The (210) surface of rock-salt SrO (Fm-3m) (ending in half a plane of SrO over SrO, from the bulk band edges) was studied in HSE06, where its ionization energy equals 4.52 eV. Within r2SCAN, a (01-11)-oriented surface of Ca10(PO4)6Te (No. 147) (top layer O, then Ca and O) is found to have a specific surface energy of 0.81 J/m2. Within HSE06, a calcium monovacancy (VCa) in calcium difluoride (No. 225) is found to have a charge-state transition level (-/2-) referenced to the VBM of 1.84 eV and a charge-state transition level (-/2-) under the CBM of 7.61 eV. platinum(IV) oxide (No. 64) was studied in r²SCAN+rVV10, where its E_f equals -0.59 eV/atom. Experiment gives PtO2 (phase not stated) a formation enthalpy of -133.98 kJ/mol (298 K). Ti3Te (titanium telluride) (No. 82) was studied in r2SCAN, where its minimum Ti–Ti interatomic distance equals 2.71 angstrom and its NN Ti–Te separation equals 2.72 angstrom. A (1 1 0)-oriented surface of Y3ScO6 (yttrium scandium oxide) (No. 36) (top layer O, then YO) was studied in r2SCAN, where its Δz of surface O (positive away from the slab center) equals -0.28 angstrom. Within HSE06, K vacancy in K2UO4 (I4/mmm) is found to have a charge-state transition level (+/-) referenced to the VBM of 0.67 eV and a charge-state transition level (+/-) under the CBM of 3.24 eV. A (11-23)-oriented surface of CaZn3(CO3)4 (No. 155) (top layer O, then 2 O, O and Ca, from the bulk band edges) was studied in r2SCAN, where its electron affinity χ equals 2.12 eV. Within r²SCAN+rVV10, Sr2Ge2Se5 (No. 14) is found to have a volume of 26.5 Å3/atom. Within r2SCAN, the (11-20) surface of Ca4RuO6 (R-3c) (ending in Ca2O2 over Ca) is found to have an isotropic surface stress f (tensile positive) of -0.5 N/m. Within r2SCAN, a (0 0 1)-oriented surface of intermetallic La9AlSn2 (No. 123) (top layer 2 La, then LaSn, 2 La and LaAl and, on the other side, top layer LaSn, then 2 La and LaAl) is found to have a surface energy averaged over both terminations of 0.79 J/m2 and a mean tensile surface stress τ (in-plane average) of 1.4 N/m. Within r2SCAN, K3Cu2F7 (potassium copper fluoride) (No. 139) is found to have a volume of 14.2 Å3/atom. As measured, K3Cu2F7 (I4/mmm) has a volume of 14.77 Å³/atom (diffraction). Within HSE06, Mg on Al's site next to Si on Al's site in wurtzite AlN (P63mc) is found to have a complex binding energy (Mg(Al)^{0} + Si(Al)^{+} -> (Mg(Al)-Si(Al))^{+}, > 0 is attractive) of 0.22 eV and a complex binding energy (Mg(Al)^{-} + Si(Al)^{+} -> (Mg(Al)-Si(Al))^{0}, > 0 is attractive) of 0.67 eV. Within r2SCAN, a (1 1 0)-oriented surface of HfGe (hafnium germanide) (No. 225) (top layer HfGe, then HfGe) is found to have a specific surface energy of 2.02 J/m2. A (0 0 1)-oriented surface of FeSnRuO6 (iron tin ruthenium oxide) (No. 102) (top layer half a plane of FeO2, then SnO2) was studied in r2SCAN, where its electron work function equals 6.12 eV. The (110) surface of pyrite-type ZnSe2 (Pa-3) (ending in Se over Zn2Se2) was studied in r2SCAN, where its calculated Eg(surface) equals 1.14 eV. Substitutional nitrogen on the sulfur site (NS) in Se2S (No. 5) was studied in r²SCAN+rVV10 with HSE06 band edges, where its zero-phonon line (ZPL) for electron capture at q = 0 equals 1.22 eV, its lattice relaxation energy for electron capture by the 0 charge state equals 0.41 eV, its mean phonon energy Eph for capture of an electron by the 0 charge state equals 34 meV, its classical ΔEb for nonradiative electron capture at charge 0 equals 0.41 eV, its luminescence band maximum for radiative capture of an electron by the defect with charge 0 equals 0.82 eV and its emission linewidth at 300 K for electron capture by the 0 charge state equals 0.36 eV. Within r²SCAN+rVV10, GaRhSe3 (gallium rhodium selenide) (No. 11) is found to have a geometric thickness of one layer (without vdW radii) of 6.83 angstrom, a bulk interlayer spacing of 9.57 angstrom and a shortest distance between atoms in adjacent layers of 3.68 angstrom. Within r²SCAN+rVV10 with HSE06 band edges, an oxygen self-interstitial (O(i)) in tetragonal bismuthyl chloride (No. 129) (in the growth that favours it most) is found to have a defect formation energy with EF halfway between the VBM and CBM of 2.39 eV. Within RPA+ on HSE06's orbitals, aluminum interstitial migration in zinc-blende ZnS (q = +3) (remark: In r2SCAN a form with the displaced host atom further from the guest, or the host further rearranged, lies up to 0.3 eV below the lowest compact form; this method missed its lab check) is found to have a 3D migration barrier of 1.81 eV. A (1 0 0)-oriented surface of Mg2Sn2As3P (No. 5) (top layer half a plane of As, then MgSn, from the bulk band edges) was studied in r²SCAN+rVV10, where its electron affinity χ equals 4.24 eV. intermetallic CuAuBi (No. 164) was studied in r²SCAN+rVV10, where its volume equals 20.6 Å3/atom. Within HSE06, Ca on Zr's site next to Ge on Zr's site in monoclinic ZrO2 (P21/c) (remark: the host may rearrange around Ca_Zr–Ge_Zr(0)) is found to have a charge-state transition level (0/2-) referenced to the VBM of 1.51 eV and a charge-state transition level (0/2-) under the CBM of 3.70 eV. Substitutional beryllium on the boron site (BeB) in CaGaO(BO3) (No. 37) was studied in r²SCAN with HSE06 band edges, where its emission linewidth at 300 K for electron capture by the 0 charge state equals 0.91 eV. Within r2SCAN, the (100) surface of Ba4Zr3TiO12 (P4/mmm) (ending in Ba4O4 over Zr3TiO8, from the bulk band edges) is found to have an ionization energy of 3.68 eV. A (0 1 0)-oriented surface of Sr2BiIrO6 (strontium bismuth iridium oxide) (No. 14) (top layer O, then O and Sr) was studied in r2SCAN, where its isotropic surface stress f (tensile positive) equals -0.7 N/m. Al on Ge's site next to interstitial Li in diamond-cubic Ge (Fd-3m) was studied in HSE06, where its total magnetic moment in charge state 0 equals 0 Bohr magnetons. Within r2SCAN, a (1 0 0)-oriented surface of half-Heusler DyNiBi (top layer half a plane of Ni, then DyBi) is found to have a Δz of surface Ni (positive away from the slab center) of -0.48 angstrom. A (1 1 -1)-oriented surface of bismuth oxyselenide (No. 15) (top layer Se, then BiO, from the bulk band edges) was studied in HSE06, where its ionization energy equals 5.26 eV. In experiments on Bi2O2Se (I4/mmm), the ionisation energy is 5.1 eV (n-type, valence band level). A (1 0 1)-oriented surface of Sc3RuSi3 (scandium ruthenium silicide) (No. 62) (top layer Ru, then ScSi) was studied in r2SCAN, where its specific surface energy equals 1.63 J/m2. Substitutional tin on the arsenic site (SnAs) in Ge2SiAs3 (No. 12) (site 4i at 0.34 0 0.95) was studied in r²SCAN+rVV10 with HSE06 band edges, where its charge-state transition level (0/-) referenced to the VBM equals 0.04 eV and its charge-state transition level (0/-) under the CBM equals 1.06 eV. Within HSE06, substitutional oxygen on the nitrogen site paired with substitutional oxygen on the nitrogen site (ON–ON) in β-trisilicon tetranitride (No. 176) (remark: shallow levels aren't counted) is found to have a most positive stable net charge of 2 e.